{"formula": "HfTi3O8", "sg": "C222", "xc": "HSE06", "calculated E_g [eV]": 3.76}
{"formula": "GaAlN2", "sg": "P3m1", "case": "P3m1 order with 33% unlike pairs", "xc": "PET-OMAD-S+D3(BJ) (machine-learned potential)", "formation energy from the elements [eV/atom]": -1.11}
{"formula": "Ag6GaSn", "sg": "Pmm2, #25", "xc": "PET-MAD-S 1.6 (machine-learned potential)", "polycrystalline shear modulus in the Voigt-Reuss-Hill approximation [GPa]": 22.79, "Hill-averaged Young's modulus [GPa]": 62.32}
{"formula": "TlGaPAs", "sg": "Pmm2, #25", "xc": "r2SCAN+D3(BJ)", "remark": "without LO-TO splitting", "highest-frequency Γ mode without LO–TO splitting [cm^-1]": 327}
{"formula": "1T-NbTe2", "sg": "P-3m1, #164", "case": "+3% (0001) biaxial strain", "xc": "vdW-DF-C09", "frequency of the lowest Γ-point optical mode (negative values denote imaginary frequencies) [cm^-1]": 108.2}
{"formula": "CdCl2-type CoCl2", "sg": "R-3m, #166", "xc": "LDA", "remark": "without LO-TO splitting", "highest-frequency Γ mode without LO–TO splitting [cm^-1]": 263}
{"formula": "ZnSnBi2", "sg": "R3m, #160", "case": "[11-20], [0001] shear strain component = +4.5%", "xc": "PET-MAD-S 1.6 (machine-learned potential)", "strain-induced change in total energy [meV/atom]": 2.811, "stress in shear [GPa]": 0.580}
{"formula": "ordered NbAs0.5P0.5", "sg": "Imm2, #44", "case": "+2% (001) biaxial strain", "xc": "PBE", "a [Å]": 3.453, "b [Å]": 3.502, "unit cell dimension c [Å]": 11.40, "crystallographic density D_x [g/cc]": 7.031, "mean NN distance [Å]": 2.588, "minimum first-shell distance around Nb [Å]": 2.551}
{"formula": "WCrO6", "case": "two-dimensional (2D) nanosheet, +3% equibiaxial in-plane strain", "xc": "PBEsol", "calculated E_g [eV]": 0.84}
{"formula": "PbCdSSe", "sg": "R3m", "xc": "PBE", "directional harmonic mean hole mass ⟨1/m_h*⟩⁻¹ [m0]": 0.552}
{"formula": "Tl", "sg": "Im-3m", "xc": "PBEsol", "average DOS within approximately ±0.2 eV of the Fermi level [states/eV per atom]": 0.450, "polycrystalline shear modulus in the Voigt-Reuss-Hill approximation [GPa]": 7.45, "Hill-averaged Young's modulus [GPa]": 20.97, "c11 [GPa]": 41.73, "c12 [GPa]": 35.36, "c44 [GPa]": 13.02, "lab value": "C11 = 43 GPa (at 523 K, by inelastic neutron scattering), C12 = 39 GPa (at 523 K, by inelastic neutron scattering), C44 = 12 GPa (at 523 K, by inelastic neutron scattering); Tl (P63/mmc): shear modulus = 2.67 GPa, Young's modulus = 8.27 GPa"}
{"formula": "TiAlO3", "sg": "R3c, #161", "xc": "r2SCAN", "average DOS within approximately ±0.2 eV of the Fermi level [states/eV per atom]": 0.558, "spin polarisation of the electronic states near the Fermi level [%]": 100, "highest spin magnetic moment among all atomic sites [μ_B]": 0.904}